1. PdSi64 (P-43m): DFT-r2SCAN formation energy per atom 0.01 eV atom⁻¹
2. Sr2BiScO6 (P21/c): DFT-r2SCAN shear modulus of elasticity 78 GPa, Young modulus 197 GPa
3. Pd5P8S2 (P21/c): rev-vdW-DF2 calculated direct gap E_g^dir 0.64 eV
4. cubic Fe₃Co₉Si₄ (Pm-3m, cubic): DFT-r2SCAN mass density 7.77 g/cm^3, decomposition energy ΔE_d (compound minus competing phases) -5 meV per atom, cohesive energy of the solid 5.08 eV atom⁻¹, total DOS at the Fermi energy 0.18 per eV per atom
5. rhombohedral Ti₄VMo₃C₈ (R-3m, rhombohedral): isotropic Eliashberg theory in r2SCAN isotropic Eliashberg T_c (r2SCAN) 10.9 K
6. Mg2TiN2F2 (R-3m): HSE06+D3 HSE06-calculated scattering efficiency S of the strongest Raman band above 50 cm⁻¹ 501.2 10⁻⁹ per cm and steradian, HSE06 Raman efficiency summed over all non-longitudinal modes above 50 cm⁻¹ 1405.9 10⁻⁹ per cm and steradian, area of the most intense Raman band as a percentage of the total spectral area (HSE06) 36 %, highest Γ-point phonon frequency without LO–TO splitting (HSE06) 754 cm-1
7. monoclinic NaSmRhTaO₆ (P2₁/m, monoclinic): DFT-r2SCAN (remark: without LO-TO splitting) maximum zone-center phonon frequency (no LO-TO splitting) 924 cm-1
8. tetragonal Ti₄VN₄ (I4/m, tetragonal): DFT-r2SCAN volume per atom 10.3 Å³/atom
9. cubic Pd₁₆Se₇ (I-43m, cubic), (3 2 1) surface plane: DFT-r2SCAN (remark: perhaps lowered by a distortion) surface energy per unit area 0.89 J/m²
10. orthorhombic BeI₂ (beryllium iodide) (Pna2₁, orthorhombic): DD-RSH-CAM with spin-orbit coupling calculated DD-RSH-CAM direct–fundamental gap difference E_g,dir − E_g 0.13 eV
11. Sm4Ti3O12 (R-3): DFT-r2SCAN formation energy per atom -3.62 eV atom⁻¹
12. tetragonal Li₂BeSiO₄ (lithium beryllium silicate) (I-4, tetragonal): DFT-r2SCAN volume per atom 8.8 Å³/atom; vs expt.: Li2BeSiO4 (Pc): volume 8.88 Å³/atom (diffraction)
13. rhombohedral CdGe₇Te₈ (R3m, rhombohedral), temperature: 300: r2SCAN+rVV10 lattice thermal conductivity along [001] at room temperature obtained by solving the BTE with r2SCAN force constants 0.94 W/(m·K)
14. monoclinic TiO₂ (titanium dioxide) (C2, monoclinic): DFT-r2SCAN volume per atom 12.9 Å³/atom; vs expt.: TiO2 (P42/mnm): volume 10.41 Å³/atom (diffraction)
15. monoclinic La₂MgTiO₆ (lanthanum magnesium titanate) (P2₁/c, monoclinic): DFT-HSE06 calculated direct gap E_g^dir 4.94 eV
16. cubic In₃SnSe₄ (Pm-3m, cubic): DFT-r2SCAN formation energy per atom -0.51 eV atom⁻¹
17. MgTiB2O6 (R-3), temperature: 300: Boltzmann equation in PET-MAD, on a structure that the potential relaxed and DFT didn't average κ_L at room temperature (MLIP, BTE) 10.95 W/(m·K), lattice thermal conductivity along the most conductive direction at room temperature from the Boltzmann transport equation with a machine-learned potential 12.21 W/(m·K), lowest principal lattice thermal conductivity (LTC) at room temperature from a phonon BTE calculation with a machine learning potential (MLP) 8.42 W/(m·K), max-to-min anisotropy ratio of the phonon thermal conductivity at room temperature from BTE calculations with a machine-learned force field 1.45, average lattice thermal conductivity without isotope scattering at room temperature from the Boltzmann transport equation with a machine-learned interatomic potential 11.22 W/(m·K), mean relative phonon linewidth at room temperature (BTE, machine-learning potential) 1.14 %
18. tetragonal ZnGa₂SnN₄ (I-4, tetragonal): DFT-r2SCAN calculated direct gap E_g^dir 1.13 eV
19. rhombohedral Li₂HfMoO₆ (R3, rhombohedral): a search for other structures (r2SCAN+U, from learned potentials' guesses) energy above this phase of the most stable alternative polymorph from a structure search -42 meV per atom
20. hexagonal ZrAl₃C₃ (P6₃/mmc, hexagonal): DFT-r2SCAN transparency bandwidth above the lowest plasmon energy 0.31 eV, width of the photon-energy interval showing hyperbolic behaviour 1.25 eV, CIE 1976 a,b chroma 9, color coordinate L* 58, a* -6, CIE 1976 colour parameter b* -6
21. LiBe2AlGe4S8Cl8 (Cc): DFT-r2SCAN mass density 2.42 g/cm^3, decomposition energy ΔE_d (compound minus competing phases) 20 meV per atom, cohesive energy of the solid 3.67 eV atom⁻¹
22. orthorhombic PdMoO₄ (Cmmm, orthorhombic), gap: HSE06, wavelength: 365, period: 100, width: 30, height: 150: Meep, on r2SCAN+U WGP ER (λ = 365 nm) 19.7 dB, wire-grid polarizer transmittance at 365 nm 67 %
23. rhombohedral PbSc₂Se₄ (R-3m, rhombohedral): vdW-DF3-opt2 total magnetic moment per atom 0.00 Bohr magnetons per atom
24. rhombohedral ErLuTe₂ (R-3m, rhombohedral): DFT-PBEsol shear modulus of elasticity 21 GPa, Young modulus 58 GPa
25. cubic TaPtGa (F-43m, cubic), (1 1 1) surface plane: DFT-r2SCAN (remark: may be polar) surface energy per unit area 2.13 J/m²
26. Ni3Ga2Ge (P6/mmm): DFT-r2SCAN formation energy per atom -0.32 eV atom⁻¹
27. CdZnNi2Pt2O8 (C2221), temperature: 300, grain: 50: Boltzmann equation in r2SCAN+U mean relative phonon linewidth at room temperature (BTE, r2SCAN+U) 0.96 %, relative contribution of phonon coherences to the lattice thermal conductivity at room temperature (BTE, r2SCAN+U) 2.12 %
28. rhombohedral CdZnSeS (R3m, rhombohedral): Boltzmann equation in r2SCAN r2SCAN BTE coherent share of κ_lat at room temperature 1.92 %, lattice thermal conductivity anisotropy ratio κ_max/κ_min at room temperature (BTE, r2SCAN) 1.09, lowest directional κ_L at room temperature (r2SCAN, phonon BTE) 5.41 W/(m·K), average phonon broadening relative to mode frequency at room temperature from the BTE with the r2SCAN functional 3.27 %, κ_l,avg (300 K, phonon BTE, r2SCAN) 5.57 W/(m·K)
29. AuGe2 (Pbca): Meep, on r2SCAN WGP ER (λ = 365 nm) 32.1 dB, wire-grid polarizer transmittance at 365 nm 73 %
30. cubic TcN (technetium mononitride) (F-43m, cubic): r2SCAN+rVV10 volume per atom 11.7 Å³/atom
31. NaBa2Nb4O12 (P4/mmm): DFT-r2SCAN formation energy per atom -3.00 eV atom⁻¹
32. rhombohedral CaHf₃Pt₃CuSn₃Sb (R3m, rhombohedral), temperature: 300: DFT-HSE06 κ_L along the highest-κ_L direction (BTE, HSE06, 300 K) 8.07 W/(m·K), average lattice thermal conductivity without isotope scattering at room temperature from the Boltzmann transport equation using HSE06 6.37 W/(m·K), fraction of the scattering of heat-carrying phonons arising from four-phonon (4ph) processes in an HSE06 Boltzmann transport calculation at room temperature 4.5 %, κ-weighted median phonon MFP (HSE06, BTE, 300 K) 34.6 nm, HSE06 lattice thermal conductivity in the a direction at room temperature from the phonon BTE 8.07 W/(m·K), lattice thermal conductivity along the b axis at room temperature from the Boltzmann transport equation with HSE06 8.07 W/(m·K)